At the PBEsol level, the (100) surface of Pd2Au8Ag [C2/m] (14.0 Å film) shows a work function of 4.96 eV.
At the r2SCAN level, a GaSc3Y2N6(100) slab [C2/m] (slab thickness = 13.7 Å) shows an IP of 3.07 eV.
According to SOGGA, substitutional P on the As site (P_As) in PtLaAs [P63/mmc] (1/12 substitution) has a D(E) averaged from about 0.4 eV below to about 0.4 eV above EF of 0.367 states/eV per atom.
At the PBEsol level, a neutral H interstitial in Nb3W5 [Im-3m] (32-atom cell, Nb-rich) shows a formation energy E_f of 0.05 eV.
According to HSE06, Cd4TeS2Se [Cm] has a ΔEf of -0.68 eV atom⁻¹.
According to PBEsol, K2RbI3 [Immm] has a calculated Eg^dir of 3.827 eV.
At the r2SCAN level, a CaSrSb(100) slab [I4/mmm] (slab thickness = 4.8 Å) shows a conduction band minimum below the vacuum level of 2.15 eV.
At the HSE06 level, GaBiTe2 [R-3m] shows a calculated Eg^dir of 0.412 eV.
At the mBEEF level, substitutional Al on the Ti site (Al_Ti) in TiSrBaSe4 [P21/m] (1/4 substitution) (remark: doubtful: it includes the strain energy of another functional's geometry) shows an energy of substitution of 1.69 eV.
According to PBEsol, a neutral H interstitial in HfZrO2Se2 [Pmm2] (24-atom cell) has a calculated max. energy gap near EF of 0.782 eV and a calculated energy gap between occupied and unoccupied states of 0.000 eV.
At the PET-OMat-S (machine-learned potential) level, a neutral missing In atom (V_In) (next to 6 As) in In4PAs3 [R-3m] (pure-element reservoirs, 32-atom supercell) shows a formation energy E_f of 1.46 eV.
At the PET-MAD-S 1.6 (machine-learned potential) level, a Cd3O2Cl2(001) slab [P21/c] (slab thickness = 11.9 Å) shows a specific surface energy of 0.71 J m-2.
At the SG4 level, a neutral missing N atom (V_N) (site 1 of 7) in AlIn2Sc4N7 [Imm2] (pure-element reservoirs, 28-atom supercell) shows a formation energy E_f of 2.72 eV.
At the PBEsol level, the (100) surface of K2NaNbO4 [I-4] (11.4 Å film) shows an IP of 4.94 eV.
At the rev-vdW-DF2 level, a Ga2IrSc(110) slab [Cmcm] (slab thickness = 11.5 Å) (remark: doubtful: it includes the strain energy of another functional's geometry) shows a specific surface energy of 1.88 J m-2.
According to HSE12, the (110) surface of LaPd2GeSb [P4/nmm] (6.7 Å film) (remark: doubtful: it includes the strain energy of another functional's geometry) has a specific surface energy of 1.21 J m-2.
At the r2SCAN level, a neutral missing Nb atom (V_Nb) (site 1 of 3) in Nb5Ta2 [I4/mmm] (Nb-rich environment, 35 atoms per supercell) shows a formation energy E_f of 3.00 eV.
According to vdW-DF, a GaCo2Ir(110) slab [F-43m] (slab thickness = 4.1 Å) (remark: doubtful) has a spin polarization near EF of -62.68 %.
At the r2SCAN level, a neutral B interstitial defect (B_i) in PbZr2O2 [I4/mmm] (25-atom supercell) shows a D(E) averaged from about 0.4 eV below to about 0.4 eV above EF of 0.289 states/eV per atom.
At the rev-vdW-DF2 level, substitutional Se on the S site (Se_S) (site 3 of 8) in WNbS4 [R3m] (1/24 substitution) (remark: doubtful: it includes the strain energy of another functional's geometry) shows an energy of substitution of 0.67 eV.
According to PBEsol, a ZnCu2Sr2O2Se2(100) slab [I4/mmm] (slab thickness = 8.1 Å) has a calculated Eg^dir of 0.403 eV. As measured, bulk ZnCu2Sr2O2Se2 (I4/mmm) has a band gap of 2.2 eV.
At the r2SCAN level, a platinum digermanide(311) slab [Fm-3m] (slab thickness = 9.0 Å) shows a D(E) averaged from about 0.2 eV below to about 0.2 eV above EF of 0.374 states/eV per atom.
According to AM05, substitutional Zr on the Ba site (Zr_Ba) (site 2 of 2) in Cu4Ba3P4 [P-3m1] (1/9 substitution) (remark: doubtful: it includes the strain energy of another functional's geometry) has an energy of substitution of 0.37 eV.
At the r²SCAN+rVV10+SOC level, substitutional Pb on the Sb site (Pb_Sb) in SnSbAs2 [R3m] (1/7 substitution) shows a D(E) averaged from about 0.4 eV below to about 0.4 eV above EF of 0.377 states/eV per atom.
According to HSEsol, an AlScN2(001) slab [P4/nmm] (slab thickness = 8.4 Å) has a conduction band minimum below the vacuum level of 1.81 eV.
At the MACE-MPA-0 (machine-learned potential) level, Cu4PdAg7Ta4 [I4mm] shows a ΔEf of 0.18 eV atom⁻¹.
At the r2SCAN level, CuPd2Hf [Pmmn] shows a mean atomic volume of 15.3 Å³ per atom.
At the PBEsol level, a Ta3Zr2Ge4(010) slab [P21/c] (slab thickness = 10.4 Å) shows a specific surface energy of 2.35 J m-2.
At the r2SCAN level, a neutral missing Sc atom (V_Sc) in Rh9TaSc2 [P4/mmm] (48-atom supercell) shows a mean outward NN displacement Δr around the defect of -0.090 angstrom and a maximum host-atom displacement Δr_max of 0.116 angstrom.
At the PBEsol level, a (111) surface slab of Al2Y6C (thickness: approx. 11 Å, indexing: ordered cell) shows a lattice constant a of 6.781 angstrom, a mean distance to the closest neighbouring atom of 2.575 angstrom and a z_max − z_min of the atomic positions of 8.404 angstrom.
At the HSE06 level, MnInF3 [Ama2] (remark: not the ground state) shows a mean atomic volume of 20.4 Å³ per atom.
At the vdW-DF3-opt2 level, AgPdPt2Sc4 [R-3m] shows a D(E) averaged from about 0.4 eV below to about 0.4 eV above EF of 0.736 states/eV per atom.